Computed values

[r2SCAN] CaPt2ZnSn [P4/nmm]: mean atomic volume = 20.3 A^3/atom
[TASK] C2H4N2Te2 [P21/c]: calculated band gap = 1.57 eV
[SCAN] PbS2 [Fm-3m]: calculated band gap = 0.00 eV
[PET-OMAD-S (machine-learned potential)] HfTa [Pm-3m], under biaxial strain of -0.75% in the (001) plane: lowest Γ-point phonon frequency excluding acoustic modes (imaginary reported as negative) = 139.6 1/cm
[TPSS] SrMnSb2 [P4/nmm], +1.5% biaxial strain in the (001) plane: max. atomic spin moment m_s = 3.847 Bohr magnetons; vs measured: unstrained SrMnSb2 (orthorhombic Pnma): ordered moment = 3.8 μB (for Mn, neutron diffraction)
[r2SCAN] Hf2Sc4CuAu [Pmmm]: electronic density of states near the Fermi level (within about 0.2 eV) = 1.006 states/eV per atom
[r2SCAN] HgZn4S2Te3 [Cm], under biaxial strain of -1.5% in the (001) plane: mean atomic volume = 25.5 A^3/atom
[HSE06] SrRuO3 [P63mc], at 15 GPa: mean atomic volume = 11.7 A^3/atom; vs measured: SrRuO3 (Pnma) at ambient pressure: volume = 12.08 Å³/atom (diffraction)
[HSE06] MoO3 [Cmcm], -1% uniaxial deformation along [010]: calculated band gap = 1.10 eV; vs measured: unstrained MoO3 (Pnma): optical gap = 3.05 eV
[PBEsol] Zr4InGaC2 [R-3m]: mean atomic volume = 17.1 A^3/atom
[rVV10] PbSnS2 [Amm2], under biaxial strain of -1% in the (001) plane: electron effective mass m* = 0.23 m_e
[vdW-DF-cx] TaCo3 [I4/mmm], on the lattice of TaIr3: electronic density of states near the Fermi level (within about 0.2 eV) = 1.274 states/eV per atom, spin polarization ratio near the Fermi energy = -70.10 %, max. atomic spin moment m_s = 1.133 Bohr magnetons
[LDA] CaMgGe2P4 [I-4], at the lattice parameters of CaMgSi2P4: directionally averaged hole effective mass (harmonic mean) = 0.402 m_e
[MS-PBEl] Mn8Ge [I4/mmm], +1.6% biaxial strain in the (001) plane, other dimensions held: calculated band gap = 0.00 eV
[HSE06] Cd2LuSbO6 [C2/m], at the lattice parameters of Ca2LuSbO6: calculated band gap = 2.98 eV
[HSE06] TlAsP2S6 [P21]: calculated minimum direct band gap = 2.592 eV
[PBEsol] CoPd3In2 [Cm], on the lattice of CoCu3In2: electronic density of states near the Fermi level (within about 0.4 eV) = 0.726 states/eV per atom, spin polarization ratio near the Fermi energy = -45.11 %, max. atomic spin moment m_s = 1.271 Bohr magnetons
[LDA] IrTl2SbO8 [Cmmm] (remark: doubtful: the smearing may have much effect on the result): net magnetization = 0.06 μB/atom
[PET-OMat-S (machine-learned potential)] TaTiNbMo5 [I4mm]: arithmetic mean of the Voigt and Reuss shear moduli = 58.18 GPa, isotropic Young's modulus in the Voigt–Reuss–Hill (VRH) scheme = 159.9 GPa, single-crystal elastic constant C11 = 286.6 GPa, single-crystal elastic constant C12 = 197.0 GPa, single-crystal elastic constant C13 = 152.4 GPa, single-crystal elastic constant C33 = 324.7 GPa
[MACE-MPA-0 (machine-learned potential)] Pd8Cd [I4/mmm]: lowest Γ-point phonon frequency excluding acoustic modes (imaginary reported as negative) = 99.77 1/cm
[PET-OMat-S (machine-learned potential)] NaLiMoO4 [I-4]: arithmetic mean of the Voigt and Reuss shear moduli = 9.65 GPa, isotropic Young's modulus in the Voigt–Reuss–Hill (VRH) scheme = 26.07 GPa, single-crystal elastic constant C11 = 39.67 GPa, single-crystal elastic constant C12 = 21.30 GPa, single-crystal elastic constant C13 = 25.99 GPa, single-crystal elastic constant C33 = 37.42 GPa
[PBEsol] LaMn3O4 [Pm-3n]: mean atomic volume = 11.5 A^3/atom
[optPBE-vdW] Hf4TiAl3 [Fmmm]: electronic density of states near the Fermi level (within about 0.2 eV) = 1.072 states/eV per atom
[OFR2] Hf2VS6 [R-3], at 2 GPa: spin polarization ratio near the Fermi energy = 92.72 %, max. atomic spin moment m_s = 1.112 Bohr magnetons